Crystal, Symmetry, Case, Method, Result, experiment
LaMgGa, No. 189, -, r2SCAN, minimum anti-site pair energy 1.02 eV, -
AlGeTe₃, No. 162, -, "HSE06 with spin-orbit coupling where it matters, averaged at 300 K, over all directions", average effective mass of holes with the HSE06 hybrid functional 0.31 m0, -
BaBiO(BO₃), No. 62, -, r2SCAN, bulk modulus B 54 GPa, -
stannite Cu2CdSnSe4, I-42m, -, r2SCAN, magnetic moment 0.00 μ_B/atom, -
PdAu₂Te₆(0001) surface, No. 162, -, optB86b-vdW, work function Φ 4.98 eV, -
BaSb2Se4, P21/c, -, r2SCAN+rVV10, V/N 29.6 Å³ per atom, volume 29.31 Å³/atom (diffraction)
Ti₂W₂C₃(311̄) surface, No. 12, -, RPBE, ΔE_O (RPBE) -0.88 eV; ΔE_C (RPBE) 0.65 eV; difference in energy of adsorption (C minus O) at the GGA-RPBE level 1.529 eV, -
K2SnTe2, Cmc21, -, r2SCAN+rVV10, density 3.95 g/cc; E_hull (compound itself excluded from the hull) 48 meV/atom; cohesive energy (E_coh) 2.92 eV per atom, -
Ti₃NbO, No. 221, -, r2SCAN, density 5.80 g/cc; E_hull (compound itself excluded from the hull) 71 meV/atom; cohesive energy (E_coh) 5.82 eV per atom; Fermi-level density of states 0.52 per eV per atom, -
Ni3Ge, P63/mmc, -, r2SCAN, bulk modulus B 215 GPa, -
Ca₂V₂O₇, No. 12, -, r2SCAN+U, calculated smallest valence-to-conduction band separation at the same k-point 3.76 eV, "Ca2V2O7 (P-1): band gap 2.67 eV (powder, UV-visible absorption edge)"
MgNiMn3O8, P63mc, -, r2SCAN+U, max. atomic moment 2.64 μB; magnetisation μ_0M 0.00 T; energy change from FM to the most stable non-FM ordering -3 meV per magnetic atom, -
ZrAu₄, No. 62, -, r2SCAN, density 16.16 g/cc; E_hull (compound itself excluded from the hull) -25 meV/atom; cohesive energy (E_coh) 4.31 eV per atom; Fermi-level density of states 0.36 per eV per atom, -
Ag₈Ga₇CrO₁₆, No. 166, -, HSE06, max. atomic moment 2.48 μB; magnetisation μ_0M 0.00 T; energy change from FM to the most stable non-FM ordering -2 meV per magnetic atom, -
Ti₂Mo₂C₃, No. 166, -, r2SCAN, surface energy of the most stable facet and termination 1.83 J/m^2; WF of the most easily formed facet in its most stable termination 4.19 eV, -
Ba₈Au₅, No. 12, -, r2SCAN, V/N 45.9 Å³ per atom, -
Rh₄GeSb₃, No. 6, -, r2SCAN, bulk modulus B 153 GPa, -
vysotskite (PdS), No. 84, -, r2SCAN+rVV10, enthalpy of formation -0.47 eV per atom, formation enthalpy -75 kJ/mol
TiV₂Mo₃B₄(001) surface, No. 38, -, r2SCAN, surface energy γ 3.86 J/m^2, -
NbWSi, No. 62, -, r2SCAN, "r.m.s. velocity on the Fermi surface 4.09 10⁵ m/s; ħω_p,a 4.73 eV; ω_p,b 3.51 eV; ħω_p,c 3.68 eV", -
MgAu2Ga, P63/mmc, (11-22) surface, r2SCAN+rVV10, surface energy γ 1.26 J/m^2, -
RhO₂, No. 136, -, PBEsol, V/N 10.2 Å³ per atom, -
alpha-CdUO₄, -, -, r2SCAN, shear elastic modulus 50 GPa; Young's modulus 136 GPa, -
ZnSnF₄, No. 52, -, HSE06, calculated smallest valence-to-conduction band separation at the same k-point 3.90 eV, -